TlNbB2O6 (Pna21): theory against experiment

### Volume
| source | value | notes |
|---|---|---|
| r²SCAN | 13.7 Å³/atom | calculated |
| lab | 13.69 Å³/atom | diffraction |